Nd2NiRuO6 [P21/c] by r2SCAN+U => volume 12.1 Å3/atom
AlSiS₃ [C2/m, #12] by r2SCANh => volume 20.0 Å3/atom
CrFeCs₂S₄ [C2/m, #12] by r2SCAN+rVV10 => volume 28.6 Å3/atom
Mg₃SbAs [P6₃mc, #186] by r2SCAN+rVV10 => volume 26.3 Å3/atom
PtTl₂I₆ [P4/mnc, #128] by r2SCAN+rVV10 => volume 35.9 Å3/atom
NiSc₂Ge [Pnma, #62] by DFT (PBE) => volume 18.6 Å3/atom
RhYAs [P-62m, #189] by DFT (PBE) => volume 18.6 Å3/atom
RbLi2BaH5 [P4/mmm] by DFT (PBE) => volume 15.2 Å3/atom
Tl₂Cd₃C₄N₈ [C2/m, #12] by r2SCAN+rVV10 => volume 15.0 Å3/atom
Hf5Ga3 [P63/mcm] by r2SCAN meta-GGA => volume 19.5 Å3/atom [experiment: volume 19.48 Å³/atom (diffraction)]
RbLiMnO2 [P3m1] by r2SCAN meta-GGA => volume 14.1 Å3/atom
U₃Rb₂O₁₀ [I4/mmm, #139] by r2SCAN meta-GGA => volume 15.3 Å3/atom
orthorhombic PuBaO₃ by r2SCAN meta-GGA => volume 16.9 Å3/atom [experiment: volume 16.84 Å³/atom (diffraction)]
ErLiS₂ [R-3m, #166] by rev-vdW-DF2 => volume 19.7 Å3/atom
AgCuF8 [Imm2] by DFT (PBE) => volume 13.7 Å3/atom
NaSn2BS6 [I-42d] by r2SCAN meta-GGA => volume 24.3 Å3/atom
Bi₂LaO₄Cl [P4/mmm, #123] by DFT (PBE) => volume 18.4 Å3/atom
CuBiSCl₂ [Cmcm, #63] by HSE06+D3 => volume 20.9 Å3/atom [experiment: volume 21.81 Å³/atom (diffraction)]
Mn₄K₂GeTe₃ [Amm2, #38] by r2SCAN+rVV10 => volume 27.4 Å3/atom
KTi2F7 [Amm2] by r2SCAN+U => volume 12.3 Å3/atom
Sb₂TeSe₂ [R-3m, #166] by r2SCAN+D4 => volume 29.3 Å3/atom [experiment: Sb2TeSe2 (R3m): volume 28.79 Å³/atom (diffraction)]
BeIrNi [I4mm, #107] by r2SCAN meta-GGA => volume 10.8 Å3/atom
ZnSe by HSEsol => volume 22.4 Å3/atom [experiment: volume 22.55 Å³/atom (diffraction)]
CrLa₂O₂Cl₄ [P-1, #2] by r2SCAN+U => volume 21.9 Å3/atom